InNb<sub>5</sub> in P-62m, hexagonal by PET-OMat-S (machine-learned potential) => lowest optical phonon at the zone centre (negative if imaginary) -63.03 cm⁻¹
BiIn<sub>2</sub>Sb in P-4m2, tetragonal by HSE06 hybrid DFT => highest zone-centre vibration of the computed cell 168.5 cm⁻¹, energy of mixing from InSb and InBi in the F-43m structure 5.259 meV/atom
MoNbPd in P4/nmm, tetragonal, (001) biaxial strain, ε = +1% by DFT-LDA => density of states within about 0.2 eV of the Fermi level 0.716 states/eV per atom
C<sub>2</sub>V<sub>3</sub> in R-3c, rhombohedral by vdW-DF3-opt2 => volume 10.1 Å³/atom
NbRhSi in F-43m, cubic by HSE06 hybrid DFT => calculated smallest direct gap 1.506 eV
Fr2NbSeI4Cl in I4mm by r2SCAN meta-GGA (remark: doubtful) => mean electronic relative permittivity 4.257, long-wavelength refractive index (mean over directions) 2.063
PtRh<sub>3</sub> in Pm-3m, cubic by PET-MAD-S 1.6 (machine-learned potential) => volume 14.1 Å³/atom
Al<sub>3</sub>Cu<sub>2</sub> in P-3m1, trigonal, +1% axial strain in the [11-20] direction by r2SCAN meta-GGA => lattice constant a 4.100 Å, lattice constant c 4.986 Å, density 4.727 g/cm³, mean distance to the nearest neighbour 2.456 Å, shortest distance from Cu to its first shell of neighbours 2.445 Å, longest distance from Cu to its first shell of neighbours 2.877 Å; vs experiment: unstrained Al3Cu2 (τ3, P-3m1): a = 4.106, c = 5.094 Å
Pt2MgGa in P4/mmm by DFT-LDA => volume 14.6 Å³/atom
PdZr<sub>2</sub> in C2/m, monoclinic by r2SCAN meta-GGA => volume 20.0 Å³/atom; vs experiment: PdZr2 (I4/mmm): volume 19.87 Å³/atom (diffraction)
SrH2CdO2Cl2 in P3m1 by MACE-MPA-0 (machine-learned potential) (remark: without LO-TO splitting) => top optical phonon 3645 cm-1
ScIn2AlN4 in Cmmm by DD-RSH-CAM => calculated band gap 2.09 eV